Compound & Space group & System & Method & Result & measured \\
\hline
tetragonal CaZn$_{2}$Si$_{2}$ (1 0 0) surface & I4/mmm & film thickness 4.2 Å & r²SCAN & surface energy per unit area 0.99 J/m^2 & - \\
CrB-type NiB & - & - & MACE-MPA-0 (machine-learned potential) & atomic volume 7.9 Å^3/atom & volume 8.02 Å³/atom (diffraction) \\
B20 RuGe & P213 & Li substituting for Ru, 25% Li & HSE06 & calculated width of the largest electronic gap close to E$_{F}$ 0.426 eV; calculated energy gap between occupied and unoccupied states 0.000 eV & undoped RuGe (B20 cubic, P213): band gap 0.15 eV (ceramic, electrical resistivity) \\
Ba6NiCu & P-31c & - & PBEsol+DMFT & maximum dynamically screened moment of a d shell in the paramagnetic state 0.000 μ_B; largest instantaneous d-electron local moment 0.797 μ_B & - \\